Computed values

Q: What does vdW-DF-cx give for the strontium oxide SrO2 [C2/c, monoclinic]?
A: The mean atomic volume is 15.0 Å^3/atom.
In experiments on SrO2 (I4/mmm), the volume is 13.76 Å³/atom (diffraction).

Q: What does vdW-DF2 give for the lanthanum nickel indium germanide La2NiIn4Ge2 [I4/mmm, tetragonal]?
A: The mean atomic volume is 27.2 Å^3/atom.

Task: estimate the rev-vdW-DF2 result for the Ti-Pd compound Ti3Pd5 [P4/mmm, tetragonal] (at 20 GPa).
Answer: mean atomic volume 14.0 Å^3/atom

Q: What does PET-MAD-S 1.6+D3(BJ) (machine-learned potential) give for C2Cl4N3P [Cmcm] (at 0.5 GPa)?
A: The mean atomic volume is 18.6 Å^3/atom.

Q: What does SOGGA11 give for the Ta-V-Co-Cu compound TaVCo3Cu [R3m, rhombohedral]?
A: The mean atomic volume is 12.9 Å^3/atom.

Q: What does rev-vdW-DF2 give for Ga8TeSe4S3 [P3m1] (-0.8% biaxial strain in the (0001) plane)?
A: The mean atomic volume is 24.1 Å^3/atom.

Task: estimate the PBEsol+D3 result for Ba3SiS4O [R3m, rhombohedral] (at 0.5 GPa).
Answer: mean atomic volume 26.6 Å^3/atom

Q: What does HSE06 give for the hafnium nickel silicide HfNiSi2 [Cmcm, orthorhombic]?
A: The mean atomic volume is 14.2 Å^3/atom.

Q: What does HSE06 give for Be2AlGaSi2P6 [P1, triclinic]?
A: The mean atomic volume is 17.7 Å^3/atom.

Task: estimate the GGA-PBEsol result for the calcium iron rhodium phosphide CaFeRhP2 [F222, orthorhombic] (I-4m2 order) (remark: doubtful: it relaxed to a cell whose proportions differ from the given one's by over 8%).
Answer: mean atomic volume 14.6 Å^3/atom

Q: What does r²SCAN give for ordered Ge0.875Si0.125 [P-4m2, tetragonal] (+2% uniaxial strain along [100])?
A: The mean atomic volume is 22.7 Å^3/atom.

Task: estimate the BEEF-vdW result for the cobalt titanium telluride CoTi2Te4 [C2/m, monoclinic].
Answer: mean atomic volume 22.8 Å^3/atom

Task: estimate the PET-OMat-S (machine-learned potential) result for the Co-Pd compound Co5Pd3 [Pmm2, orthorhombic].
Answer: mean atomic volume 12.7 Å^3/atom

Task: estimate the rVV10 result for Cd4AtI7 [Cm, monoclinic].
Answer: mean atomic volume 36.9 Å^3/atom

Task: estimate the r²SCAN result for LiS [P63/mmc] (+3% biaxial strain in the (0001) plane).
Answer: mean atomic volume 17.2 Å^3/atom

Q: What does MACE-MPA-0 (machine-learned potential) give for Cd4SSe2Te [P4/mmm, tetragonal]?
A: The mean atomic volume is 24.5 Å^3/atom.

Task: estimate the r²SCAN result for the Ni-Ag-Cu-Sn compound NiAg2CuSn4 [C2/m, monoclinic].
Answer: mean atomic volume 20.3 Å^3/atom

Q: What does PET-MAD-S 1.6 (machine-learned potential) give for BaCaAl4Se4Te4 [C222]?
A: The mean atomic volume is 31.0 Å^3/atom.

Task: estimate the r²SCAN result for the magnesium tin mercury sulfide Mg2SnHg2S5 [R3m, rhombohedral].
Answer: mean atomic volume 20.4 Å^3/atom

Task: estimate the HSE06 result for the tin lead telluride Sn3PbTe4 [Pm-3m, cubic] (at 1.5 GPa).
Answer: mean atomic volume 31.7 Å^3/atom

Task: estimate the r2SCAN+rVV10 result for TiNi6Pb [P4/mmm].
Answer: mean atomic volume 12.2 Å^3/atom

Q: What does GFN1-xTB (tight binding) give for the platinum molybdenum sulfide PtMoS4 [C2/m, monoclinic] (remark: doubtful: it relaxed to a cell whose proportions differ from the given one's by over 8%)?
A: The mean atomic volume is 17.4 Å^3/atom.

Task: estimate the r²SCAN result for MgCdMn4S2Se4 [P1, triclinic] (remark: not the ground state).
Answer: mean atomic volume 25.1 Å^3/atom

Q: What does PET-OMat-S (machine-learned potential) give for Tl2SeCl4Br2 [I4/mmm, tetragonal] (-1.5% biaxial strain in the (001) plane)?
A: The mean atomic volume is 30.0 Å^3/atom.

Task: estimate the CHGNet 0.3.0 (machine-learned potential) result for Np2Pd2In [P4/mbm] (remark: not the ground state; doubtful: it relaxed to a cell whose proportions differ from the given one's by over 8%).
Answer: mean atomic volume 22.7 Å^3/atom

Task: estimate the GGA-PBEsol result for Ta5CN4 [R-3m, rhombohedral].
Answer: mean atomic volume 10.6 Å^3/atom

Q: What does HSE06 give for GeS2 [I-42d, tetragonal]?
A: The mean atomic volume is 24.7 Å^3/atom.
Experiment gives it a volume of 22.88 Å³/atom (diffraction).

Q: What does rVV10 give for W3TiS6Te2 [Imm2, orthorhombic]?
A: The mean atomic volume is 20.8 Å^3/atom.

Q: What does r2SCAN+rVV10 give for C2H8MgN2O4Te2 [P21/c] (at 8 GPa)?
A: The mean atomic volume is 10.5 Å^3/atom.

Task: estimate the r²SCAN result for the lead tin selenide Pb4SnSe5 [R-3m, rhombohedral].
Answer: mean atomic volume 29.1 Å^3/atom

Task: estimate the HSE06 result for the rubidium rhenium chloride Rb2ReCl6 [Fm-3m, cubic].
Answer: mean atomic volume 29.3 Å^3/atom

Q: What does HSE06 give for the Sr-Cu compound SrCu [I4/mmm, tetragonal]?
A: The mean atomic volume is 33.9 Å^3/atom.